At the optB88-vdW level, BaLaF₅ (C2/c) shows a calculated maximum gap around the Fermi energy of 6.700 eV and a calculated energy separation between the highest filled and lowest empty states of 6.700 eV.
At the hybrid DFT (HSE06) level, a (101̄1)-oriented surface of body-centered cubic vanadium metal (film 10.2 angstroms in thickness) shows a density of electronic states g(E) within roughly 0.2 eV on either side of the Fermi level of 1.069 states/eV per atom.
At the hybrid DFT (HSE06) level, the (001) surface of monoclinic CsSnCl3 (P21/c) (7.7 Å film) shows a calculated min. direct gap of 3.698 eV. Experimentally, CsSnCl3 (P21/c) has an optical gap of 3.33 eV (at room temperature, by UV-visible absorption spectroscopy, on a powder).
At the WC level, a (100)-oriented surface of BaAg₄Sb₂ (P4₂/mnm) (film 4.2 angstroms in thickness) shows a surface energy per unit area of 0.84 J m-2.
According to DFT (PBEsol), a (112̄0)-oriented surface of LaFeSi₂ (R3̄m) (film 5.9 angstroms in thickness) (remark: doubtful) has a density of electronic states g(E) within roughly 0.2 eV on either side of the Fermi level of 1.034 states/eV per atom.
At the DFT (LDA) level, Hg_Ga in Ir₇Ga (Fm3̄m) (1-in-4 replacement) shows an energy of substitution of 2.29 eV.
According to DFT (LDA), In substituting for Bi in Ca4Bi2Sb (I-42d) (1 in 8) has a density of electronic states g(E) within roughly 0.4 eV on either side of the Fermi level of 0.266 states/eV per atom.
According to hybrid DFT (HSE06), a (010)-oriented surface of ordered PbS₀.₂₅Se₀.₇₅ (C2/m) (film 4.3 angstroms in thickness) has a calculated min. direct gap of 2.294 eV.
At the SOGGA level, a neutral C interstitial in ZrCoZnIn (F-43m) (32-atom cell) shows a density of electronic states g(E) within roughly 0.4 eV on either side of the Fermi level of 0.477 states/eV per atom, a spin polarization near the Fermi level of -4.19 %, a net spin magnetisation per cell of 0.358 Bohr magnetons and a largest atomic spin magnetic moment of 0.449 Bohr magnetons.
At the DFT (r2SCAN) level, a neutral Ti-on-Hf antisite in Hf2Ti3Rh (R-3m) (24-atom cell) shows a density of electronic states g(E) within roughly 0.4 eV on either side of the Fermi level of 1.208 states/eV per atom.
At the DFT (r2SCAN) level, K₂PbSnAs₂ (P3m1) shows an average volume per atom of 32.5 A^3/atom.
According to DFT (PBEsol), V_Cu[0] (site 3 of 5) in Ti₆RuCu₅ (P4mm) (48-atom host supercell) has a density of electronic states g(E) within roughly 0.4 eV on either side of the Fermi level of 0.725 states/eV per atom.